Calculated properties

* scheelite-type BiAsO4: phonons at Γ and the response to a field (r²SCAN) static dielectric constant εs (AMSET input) 33.2, effective polar optical phonon energy ħω_po 47 meV
* Os2Si3 [Pbcn]: r²SCAN formation enthalpy -0.45 eV atom⁻¹; vs observed: formation enthalpy -49.5 kcal/mol (298 K)
* Fe4O5 [I4/m]: r²SCAN+U bulk modulus 175 GPa; vs observed: Fe4O5 (high-pressure Fe4O5, Cmcm): bulk modulus 188 GPa (powder, 300 K, synchrotron XRD in diamond-anvil cell)
* GaEr4S2 [Cmcm]: r²SCAN (remark: 4f moments left out) magnetic moment per atom 0.00 μB per atom
* Sc5Si3 (10-10) [P6_3/mcm]: r²SCAN γ_surf 1.63 J/m2
* ZnCu4Y [P-6m2]: r²SCAN atomic volume 14.9 A^3/atom
* GaCd2Pd [P6_3/mmc]: r²SCAN formation enthalpy -0.33 eV atom⁻¹
* Al4NiSr [Pmma]: r²SCAN theoretical density 3.70 g/cm³, energy above the convex hull of competing phases 15 meV per atom, E_coh per atom 3.89 eV atom⁻¹, DOS at EF 0.27 per eV per atom
* Al2GaP3 [P3m1]: r²SCAN magnetic moment per atom 0.00 μB per atom
* Al2Pd2La (201) [P4/nmm]: r²SCAN γ_surf 1.32 J/m2
* Tl7Hg2 [C2/m]: r²SCAN atomic volume 29.2 A^3/atom
* Ag2PdCs2 [Immm]: r²SCAN formation enthalpy 0.04 eV atom⁻¹
* Y3Te4 [Pbam]: r²SCAN bulk modulus 39 GPa
* MgAl2SnAs4 [I-42m]: r²SCAN+rVV10 largest principal value of the r2SCAN BTE lattice thermal conductivity tensor at 300 K 21.11 W/(m·K)
* MnNiAg2O4 [P2/m]: r²SCAN+U, with PBEsol+U's ε∞ max. Gamma-point phonon frequency (incl. LO/TO splitting) 660 1/cm, largest principal refractive index 3.29
* Bi3Ba5O [Fmmm], temperature: 300: r²SCAN largest principal value of the r2SCAN BTE lattice thermal conductivity tensor at 300 K 0.57 W/(m·K), mean κ_lat at 300 K with no phonon–isotope scattering (r2SCAN phonon BTE) 0.51 W/(m·K), four-phonon scattering rate of heat-carrying phonons normalized to their total rate at 300 K (Boltzmann equation, r2SCAN functional) 18.6 %, phonon mean free path at 50% cumulative lattice thermal conductivity at 300 K (BTE, r2SCAN) 9.0 nm, phononic thermal conductivity κph parallel to the crystallographic a axis at 300 K from the BTE at the r2SCAN level 0.57 W/(m·K), κL along b at 300 K (r2SCAN, phonon BTE) 0.44 W/(m·K)